First-principles data

| crystal | space group | system | functional | result | experiment |
|---|---|---|---|---|---|
| MgBeTe2 | I-42d | temperature: 300 | Boltzmann equation in r2SCAN+rVV10 | BTE-calculated mean phonon thermal conductivity κph at 300 K using the r²SCAN functional 15.37 W/m-K; smallest principal value of the lattice thermal conductivity tensor at 300 K from r²SCAN with van der Waals interactions 14.1 W/m-K; ratio of maximum to minimum directional lattice thermal conductivity at 300 K from the Boltzmann transport equation with the r2SCAN functional 1.13; mean relative spectral width of the phonon modes at 300 K from Boltzmann transport theory at the r²SCAN level 0.49 %; fraction of the phonon thermal conductivity carried by interband tunneling at 300 K (r2SCAN BTE) 0.71 % | - |
| Sr2BeSi2O7 | P-421m | - | r2SCAN meta-GGA | heat of formation -3.22 eV per atom | - |
| Al₂GaZn₄Au₃Li₁₀As₁₀ (131) | C2 | - | r2SCAN meta-GGA | surface energy γ 0.54 J/m² | - |
| HfBi₂O₄S | P2₁/c | - | r2SCAN+rVV10 | mean atomic volume 15.2 Å3/atom | - |
| Pt₄NiS₅ | P4₂/mmc | - | r2SCAN meta-GGA | shear modulus 31 GPa; E 86 GPa | - |
| GeBr4 | P21/c | - | HSE06 hybrid DFT | theoretical band gap Eg 4.21 eV | - |
| Be₄PdMg | F4̄3m | - | r2SCAN meta-GGA | bulk modulus 128 GPa | - |
| BeCl₂ | P2₁3 | - | PBE0 | mean atomic volume 20.6 Å3/atom | BeCl2 (Ibam): volume = 22.58 Å³/atom (diffraction) |
| InGa2Se4 | Cc | temperature: 300 | r2SCAN+rVV10 | lattice contribution to the c-axis thermal conductivity at 300 K from Boltzmann transport theory at the r2SCAN level 0.39 W/m-K | - |
| CuPrRaS₃ | Pnma | - | HSE06 hybrid DFT | highest Γ-point phonon frequency without LO–TO splitting (HSE06) 304 cm^-1; maximum IR mode intensity calculated with HSE06 470 km/mol per formula unit; HSE06 total integrated infrared absorption intensity per unit volume 13.72 km/mol per Å³; relative contribution of the most intense peak to the total infrared intensity at the HSE06 level 21 %; HSE06 frequency of the most intense IR mode 154 cm^-1 | - |
| La6Ni6P17 | I-43m | (310) surface, no spin | r2SCAN meta-GGA | surface energy γ 1.23 J/m² | - |
| Sn₂ZrO₆ | Cmmm | - | r2SCAN, quasi-harmonic to first order | mean linear thermal expansion coefficient at 300 K from r2SCAN 3.2 ×10⁻⁶ K⁻¹; average Grüneisen parameter at 300 K (r2SCAN) 0.76; αV BT (300 K, r²SCAN) 1.90 MPa/K | - |